DFT results

When geikielite (MgTiO3) (R-3) (-1.5% uniaxial strain along [0001]) is calculated with MS1, the cell volume per atom is 10.2 Å3/atom. In experiments on unstrained MgTiO3 (R-3), the volume is 10.25 Å³/atom (diffraction).
We ran DD-RSH-CAM on Cs2AuAlH6 (Cm) and found that its calculated Eg (direct) is 6.191 eV.
We ran HSE06 on AuCrS2 (R-3m) (+2% biaxial strain in (10-10), no Poisson relaxation) and found that its avg. NN distance rNN is 2.363 angstrom, its shortest Cr–neighbor distance in the first coordination shell is 2.427 angstrom and its largest Cr–ligand distance in the first coordination shell is 2.439 angstrom.
We ran r2SCAN on Sr2MnO2Cl2 (I4/mmm) (-1.6% uniaxial strain parallel to [001]) and found that its largest atomic spin magnetic moment is 4.241 μB, its strain energy is 1.185 meV per atom and its σ (uniaxial, tension positive) is -1.343 GPa.